YFeRuAsP in C2
functional: r2SCAN
theoretical VBM–CBM gap: 0.00 eV

Fe-Co compound Fe2Co3 in R-3m, No. 166, (10-11) surface plane, 6.4 Å film
functional: PBEsol
remark: not the ground state
theoretical VBM–CBM gap: 0.00 eV

Ti-Ta-Sn compound Ti3TaSn2 in P-3m1, No. 164, (10-10) surface plane, 8.1 Å film
functional: EV93
theoretical VBM–CBM gap: 0.00 eV

SrSiV2O8 in P-3, No. 147
functional: r2SCAN
theoretical VBM–CBM gap: 3.34 eV

SrPdIn4 in P21/m, (100) surface, 4.4 Å film
functional: r2SCAN
theoretical VBM–CBM gap: 0.00 eV

V2Ru3Ge2 (vanadium ruthenium germanide) in R3m, No. 160, (11-20) surface plane, 4.1 Å film
functional: PBEsol
theoretical VBM–CBM gap: 0.00 eV

MoAs2 (molybdenum arsenide) in P21, No. 4
functional: HSE06
theoretical VBM–CBM gap: 0.00 eV
observed: MoAs2 (C2/m): band gap 0 eV (a metal, no gap)

CdSnPAs in I212121, No. 24
functional: r2SCAN
theoretical VBM–CBM gap: 0.36 eV

AsP in R-3m, No. 166, free-standing 2D crystal, 3 layers
functional: HSEsol
theoretical VBM–CBM gap: 0.00 eV
observed: bulk P0.5As0.5 (alloy, Cmce): band gap 0.26 eV (absorption edge from polarised infrared reflection)

CsK3Li2Sb2 (cesium potassium lithium antimonide) in Pm, No. 6
functional: r2SCANh
theoretical VBM–CBM gap: 1.65 eV

ZrMo2Se4Te2 in Cm, No. 8, free-standing 2D crystal, 2 layers
functional: LDA
theoretical VBM–CBM gap: 0.00 eV

In6Ga2PtO8 in Fm-3m
functional: HISS+SOC
theoretical VBM–CBM gap: 2.02 eV